Compound & Symmetry & Case & Theory & Remark & Result & observed \\
\hline
2H-SnS$_{2}$ & - & uniaxial strain ∥ [1$\bar{1}$00]: -1% & rev-vdW-DF2 & - & strain-induced change in total energy 0.861 meV/atom; uniaxial stress (+ tensile, − compressive) -1.115 GPa & - \\
Cs1 I1 O6 Sn1 & P312, no. 149 & - & SevenNet-0 (machine-learned potential) & - & arithmetic mean of the Voigt and Reuss shear moduli 16.64 GPa; Hill-averaged Young's modulus 42.92 GPa; elastic constant C$_{11}$ 115.7 GPa; elastic constant C$_{12}$ 57.69 GPa; elastic constant C$_{13}$ 10.28 GPa; elastic constant C$_{33}$ 24.29 GPa & - \\
Ru1 Si1 & Pnma, no. 62 & - & PBEsol & without LO-TO splitting & maximum zone-center phonon frequency (no LO-TO splitting) 435 cm⁻¹ & - \\
CdAlSbSe & R3m & - & PBEsol & - & average volume per atom 29 Å3/atom & - \\
C2 Cu1 La1 & Cmcm, no. 63 & - & r2SCAN & - & E$_{f}$ -0.1 eV atom⁻¹ & - \\
Al5 Sr1 & F$\bar{4}$3m, no. 216 & keeping the SrMg$_{5}$ lattice & HSE06 & doubtful & density of states within about 0.2 eV of the Fermi energy 0.634 states/eV per atom & - \\
Cu1 Ir1 Mg1 Sc1 & F$\bar{4}$3m, no. 216 & - & vdW-DF & - & density of states within about 0.2 eV of the Fermi energy 0.578 states/eV per atom; avg. Fermi velocity v$_{F}$ 4.667 10⁵ m/s & - \\
Hf6 N2 O1 & P$\bar{3}$1m, no. 162 & - & PBEsol & - & average volume per atom 15 Å3/atom & - \\
Ge1 Pt1 Zr1 & F$\bar{4}$3m, no. 216 & - & LDA (VWN) & - & hole effective mass (harmonic mean over directions) 0.374 m0 & - \\
Co2Si & Fm-3m & - & PBEsol & doubtful & spin polarization P close to the Fermi level -16.19 %; max. atomic spin moment m$_{s}$ 0.182 μB & - \\
Br1 Cd1 F2 K1 & P4/mmm, no. 123 & - & PBEsol & - & average volume per atom 21 Å3/atom & - \\
O3 Pb1 Si1 & Pm$\bar{3}$m, no. 221 & -4.5% biaxial (001) strain at constant perpendicular cell length & PBEsol & - & theoretical minimum direct band gap 2.653 eV & - \\
SnTe2 & I4/mmm & - & rVV10 & - & E$_{f}$ -0.1 eV atom⁻¹ & - \\
NaLi3Sr2O4 & Cm & - & PBEsol & - & mean interatomic distance between sodium and its 7 nearest neighbouring atoms 2.416 angstrom; mean interatomic distance between lithium and its 7 nearest neighbouring atoms 2.249 angstrom & - \\
TiCoSi & P-62m & - & HSE06 & - & density of states within about 0.2 eV of the Fermi energy 0.356 states/eV per atom & - \\
coesite (SiO$_{2}$) & - & +1.2% (100) biaxial strain & BKS (force field) & - & strain-induced change in total energy 2.316 meV/atom; mean in-plane normal stress in the tension-positive convention 2.647 GPa & - \\
O2 Zr1 & P4$_{2}$/nmc, no. 137 & under 15 GPa & HSE06 & - & theoretical minimum direct band gap 5.907 eV & O2 Zr1 (tetragonal, P42/nmc): smallest direct gap 5.87 eV (film, nanostructure, 5 nm layers in Al2O3 nanolaminate, Al2O3 absorption subtracted, optical transmission and reflection) \\
Au2 Be1 Ge1 O4 & I$\bar{4}$, no. 82 & - & SevenNet-0 (machine-learned potential) & - & E$_{f}$ -1.1 eV atom⁻¹ & - \\
Rb2ThPbSeS3 & Pm & - & r2SCANh+SOC & - & average volume per atom 31 Å3/atom & - \\
Sc3AlO & Pm-3m & - & rev-vdW-DF2 & - & density of states within about 0.4 eV of the Fermi energy 0.670 states/eV per atom & - \\
SrTl & Pm-3m & on the lattice of SrCd & LDA & without LO-TO splitting & maximum zone-center phonon frequency (no LO-TO splitting) 105 cm⁻¹ & - \\
Ru4NiPdAl4 & Amm2 & -1% uniaxial strain along [001] & r2SCAN & - & lowest optical phonon frequency at Γ (imaginary shown as negative) -43.47 cm⁻¹ & - \\
Al2 Ga1 N3 & Imm2, no. 44 & under 10 GPa & PET-OMat-S (machine-learned potential) & - & average volume per atom 10 Å3/atom & - \\
Cd3 Rh1 Sc1 Zn1 & R3m, no. 160 & - & HSE06 & - & average volume per atom 18 Å3/atom & - \\
Co1 Ge2 & Fm$\bar{3}$m, no. 225 & - & PBEsol & - & density of states within about 0.4 eV of the Fermi energy 0.517 states/eV per atom; highest Γ-point phonon frequency of the simulation cell 247.2 cm⁻¹ & - \\
C2 Cs1 S6 Sc1 & R$\bar{3}$, no. 148 & - & mBJ & doubtful & CBM effective mass 1.01 m0 & - \\
cubic Mg$_{2}$Si & - & under 1.5 GPa & HSE06 & - & average volume per atom 21 Å3/atom & Mg2Si (Fm-3m) at ambient pressure: volume 21.22 Å³/atom (diffraction) \\
Ca1 La2 Mg1 & P4mm, no. 99 & - & PBEsol & - & elastic-constant Debye temperature T$_{D}$ 198.2 K & - \\
Mg5 S4 Te1 & I$\bar{4}$m2, no. 119 & -1% (001) biaxial strain & r2SCAN+D3(BJ)-ATM & - & ε(0) 7 & - \\
Li3H3I2ClBr3 & Cm & +0.5% biaxial strain in the (001) plane & r2SCAN & - & lowest optical phonon frequency at Γ (imaginary shown as negative) 29.68 cm⁻¹; mean electronic dielectric constant ε$_{∞}$ 2.797; polarization-averaged long-wavelength refractive index 1.673 & - \\
Cu2CdSnTe2S2 & Fmm2 & - & HISS & - & hole effective mass (harmonic mean over directions) 0.309 m0; mixing enthalpy with respect to I$\bar{4}$2m Cu$_{2}$CdSnTe$_{4}$ and I$\bar{4}$2m Cu$_{2}$CdSnS$_{4}$ 49.98 meV/atom & - \\
S1 Se3 Sn1 Ta1 & P3m1, no. 156 & - & HSE12s & - & theoretical band gap 0.0 eV & - \\